Simulation summary

MgZn3S3Se (#6) | DFT-PBE | V/N 21.8 Å³ per atom
K2PdCl4 (#123), +0.75% biaxial strain in the (001) plane | rev-vdW-DF2 | V/N 29.0 Å³ per atom [observed: unstrained K2PdCl4 (P4/mmm): volume = 28.77 Å³/atom (diffraction)]
Si4C3Ge (#115) | PBE+D3(BJ) | V/N 12.2 Å³ per atom
ST12 Ge, +2.4% uniaxial strain along [110] | GFN1-xTB (tight binding) | V/N 22.6 Å³ per atom [observed: unstrained Ge (P43212): volume = 20.45 Å³/atom (diffraction)]
Mg3ZnO4 (#65), -1.2% biaxial strain in the (001) plane | AM05 | V/N 9.4 Å³ per atom
RuNbO4 (#65), at 15 GPa | PET-OMat-S (machine-learned potential) | V/N 10.9 Å³ per atom
Sn2SiC (R3m), at 2 GPa | DFT (LDA) | V/N 18.6 Å³ per atom
Ga6AlSb7 (#160), +1.6% uniaxial strain along [0001] | PET-OMat-S (machine-learned potential) | V/N 30.4 Å³ per atom
Tl2Te5 (#87) | DFT-PBEsol | V/N 33.6 Å³ per atom
AlTaO4 (C2/m), +4.5% uniaxial strain along [010] | DFT-PBE | V/N 12.4 Å³ per atom [observed: unstrained AlTaO4 (C2/m): volume = 11.73 Å³/atom (diffraction)]
Sn3Si5 (#15) | GFN1-xTB (tight binding) | V/N 25.5 Å³ per atom
Co5Ge2Si3 (P4/mmm), at 8 GPa | PET-OMat-S (machine-learned potential) | V/N 11.0 Å³ per atom
TlReS4 (#141), at 3 GPa | revTPSS | V/N 26.7 Å³ per atom
Cu2NiSn (Fm-3m) | r2SCAN+rVV10 | V/N 13.3 Å³ per atom [observed: volume = 13.26 Å³/atom (diffraction)]
BaPbSO6 (#216) | MACE-MPA-0 (machine-learned potential) | V/N 16.8 Å³ per atom
SnCd3Se2Te2 (#99) | rev-vdW-DF2 | V/N 26.6 Å³ per atom
Ru2CoNiSi8 (#10) | PET-OMat-S (machine-learned potential) | V/N 14.2 Å³ per atom
TaWO4 (#113), -3% uniaxial strain along [100] | DFT-PBEsol | V/N 11.3 Å³ per atom
WSe3 (P4/ncc), -1.5% biaxial strain in the (001) plane | PBE+D3(BJ) | V/N 27.6 Å³ per atom
CuTaS3 (Amm2) | DFT-PBEsol | V/N 17.3 Å³ per atom [observed: CuTaS3 (Pnma): volume = 19.80 Å³/atom (diffraction)]
Cs3Bi2 (#15), -0.5% uniaxial strain along [100] | MACE-MPA-0 (machine-learned potential) | V/N 53.5 Å³ per atom [observed: unstrained Cs3Bi2 (C2/c): volume = 50.91 Å³/atom (293 K, diffraction)]
K2BrI (P4/mmm) | DFT-PBE | V/N 42.2 Å³ per atom
Ti3VB4 (#6), +2% biaxial strain in the (001) plane | PET-MAD-S 1.6 (machine-learned potential) | V/N 10.5 Å³ per atom
Hg2SSe (#156) | Stillinger-Weber (force field) | V/N 26.6 Å³ per atom
HfMo2 (Fd-3m) | DFT-PBEsol | V/N 17.5 Å³ per atom [observed: volume = 18.13 Å³/atom (diffraction)]
InGaAlSb3 (#44), +2% biaxial strain in the (100) plane | DFT-PBE | V/N 33.1 Å³ per atom
AgMoP2Se6 (C2) | r2SCAN+rVV10 | V/N 23.9 Å³ per atom
shandite Ni3Pb2S2 | SevenNet-0 (machine-learned potential) | V/N 18.2 Å³ per atom [observed: volume = 17.51 Å³/atom (diffraction)]
HfZr2TiN4 (#25), +2% uniaxial strain along [100] | PET-OMat-S (machine-learned potential) | V/N 11.6 Å³ per atom
PbBrI (R3m) | rev-vdW-DF2 | V/N 39.0 Å³ per atom
Ru2Co2NiSi10 (Cm), +1% biaxial strain in the (001) plane | DFT-PBEsol | V/N 13.6 Å³ per atom
Cu2MnSnS4 (Fmm2) | WC | V/N 20.0 Å³ per atom